With HISS, we obtain for Ta3Tl (P4/mmm, #123) (at 1.5 GPa) a calculated band gap of 0.00 eV.
With LDA, we obtain for V5W4 (P-3m1, #164) an atomic volume of 13.7 A^3/atom.
Calculations on InAl2As2Sb (Pm, #6) with MACE-MPA-0 (machine-learned potential) (remark: without LO-TO splitting) yield a top zone-centre optical mode of 327 cm-1.
With r2SCAN+D3(BJ), we obtain for InSbS2Se (P21/m, #11) an atomic volume of 26.3 A^3/atom.
With optPBE-vdW, we obtain for BeCdZn3Se5 (Imm2, #44) a heat of formation of -0.69 eV per atom.
Calculations on Sc2PbZrO6 (R3, #146) with SevenNet-0 (machine-learned potential) yield a C44 of 50.66 GPa, a ν (Hill average) of 0.321, a v_L (polycrystal) of 5.903 km/s, a polycrystalline transverse sound velocity of 3.034 km/s and an elastic-constant Debye temperature T_D of 425.4 K.
Calculations on Ca2AuAg (P4/mmm, #123) with HSE yield a calculated band gap of 0.00 eV.
With B3LYP+SOC, we obtain for Cu8SF6 (R-3, #148) (remark: doubtful: it relaxed to a cell whose proportions differ from the given one's by over 8%) a calculated smallest direct gap of 2.022 eV.
Calculations on Mg2AgAlSe4 (I-42m, #121) (+2.4% (001) biaxial strain, out-of-plane dimension fixed) with r²SCAN yield an ε_s of 7.9.
With r²SCAN, we obtain for BaCu2SiSe2Te2 (C2, #5) a heat of formation of -0.72 eV per atom.
With LDA, we obtain for SnHgSe2 (Pmmn) a calculated band gap of 0.00 eV.
With r2SCAN+SOC, we obtain for BaSr3In4N4 (I4mm, #107) an electronic density of states near the Fermi level (within about 0.4 eV) of 0.185 states/eV per atom and an alloy formation enthalpy from the P4/nmm parent compounds SrInN and BaInN of 16.51 meV per atom.
With GGA-PBEsol, we obtain for TiMoGe (P4/nmm, #129) an atomic volume of 15.1 A^3/atom.
With PET-OMAD-S (machine-learned potential), we obtain for ZrHfN2 (Pmmn, #59) (remark: without LO-TO splitting) a top zone-centre optical mode of 551 cm-1.
With MACE-MPA-0 (machine-learned potential), we obtain for La3Tl3Se2STe3 (Cm, #8) a bulk modulus K of 28 GPa.
Calculations on Hg2Cd4SeTe5 (P3m1, #156) with PBEsol+SOC (remark: doubtful: it includes the strain energy of another functional's geometry) yield a heat of formation of -0.31 eV per atom.
Calculations on SrPt5 (P6/mmm, #191) (+2.4% (10-10) biaxial strain) with GGA-PBEsol yield a lowest optical phonon frequency at Γ (imaginary shown as negative) of 55.31 cm-1.
Calculations on MgAgGaSe2S (P1) with r2SCAN+SOC (remark: doubtful: it includes the strain energy of another functional's geometry) yield a heat of formation of -0.87 eV per atom.
Calculations on NbCoNiAl (F-43m, #216) ([111] axis strained uniaxially by +1%) with WC yield an electronic density of states near the Fermi level (within about 0.2 eV) of 1.027 states/eV per atom, a ⟨v_F⟩ of 2.101 10⁵ m/s, a spin polarization near the Fermi level of -22.24 % and a maximum atom-resolved spin moment of 0.489 μ_B.
Calculations on GeSi5 (I-4m2, #119) (at 3 GPa) with PET-OMat-S (machine-learned potential) yield an atomic volume of 20.2 A^3/atom.
With r²SCAN, we obtain for Ag2ZnPbS4 (I-4) a lowest optical phonon frequency at Γ (imaginary shown as negative) of 30.82 cm-1, an average κ_L at 300 K of 1.066 W m-1 K-1, an in-plane (⊥ c) lattice thermal conductivity at 300 K of 1.107 W m-1 K-1, a phonon thermal conductivity along the c-axis at 300 K of 0.983 W m-1 K-1 and a mean κ_lat of the monoisotopic crystal at T = 300 K of 1.069 W m-1 K-1.
Calculations on InGa3NP2As (Pmm2, #25) (+3% (001) biaxial strain, out-of-plane dimension fixed) with GGA-PBEsol (remark: without LO-TO splitting) yield a top zone-centre optical mode of 515 cm-1.
Calculations on MoSeTe (R3m) (-1.5% biaxial strain in the (0001) plane) with rev-vdW-DF2 yield a unit-cell parameter a of 3.374 angstrom, a lattice constant c of 20.46 angstrom, a mass density of 7.471 g cm⁻³, a mean nearest-neighbour (NN) spacing of 2.597 angstrom, a min. Mo–1NN distance of 2.537 angstrom and a longest center-to-vertex distance in the Mo coordination polyhedron of 2.718 angstrom.
Calculations on Ta7Mo (Cmmm, #65) with optPBE-vdW yield an atomic volume of 18.0 A^3/atom.
Calculations on HfNbN2 (P-3m1, #164) (SL with (m, n) = (2, 2)) with RPA@r2SCAN yield a heat of formation of -1.45 eV per atom.
With BLYP, we obtain for β-mercuric sulfide ([001] axis strained uniaxially by -0.5%) a calculated band gap of 0.00 eV. Measurements on HgS (F-43m) find an optical gap of 0.54 eV (film, absorption edge from transmission and reflection).
With r²SCAN, we obtain for Ag2ZnSiO4 (I-4, #82) a m_e* of 0.32 m₀.
With r²SCAN, we obtain for VW3 (Fm-3m, #225) a unit-cell parameter a of 6.244 angstrom, a mass density of 16.43 g cm⁻³, a mean nearest-neighbour (NN) spacing of 2.704 angstrom and a shortest interatomic distance involving W of 2.704 angstrom.
With LDA, we obtain for CaIrCuSi2 (I-4m2, #119) a heat of formation of -0.67 eV per atom.
Calculations on ScGaN2 (P2/m, #10) (+2.4% (100) biaxial strain) with r²SCAN yield an energy difference ΔE with respect to the unstrained lattice of 15.72 meV per atom and a direction-averaged in-plane stress σ_ip (positive for tension) of 9.516 GPa.
With MACE-MPA-0 (machine-learned potential), we obtain for Pd2Ga2Ge (P-3m1, #164) a heat of formation of -0.42 eV per atom.
With HSE, we obtain for Mg2RhAl3 (P63/mmc, #194) (remark: doubtful: it includes the strain energy of another functional's geometry) a heat of formation of -0.52 eV per atom.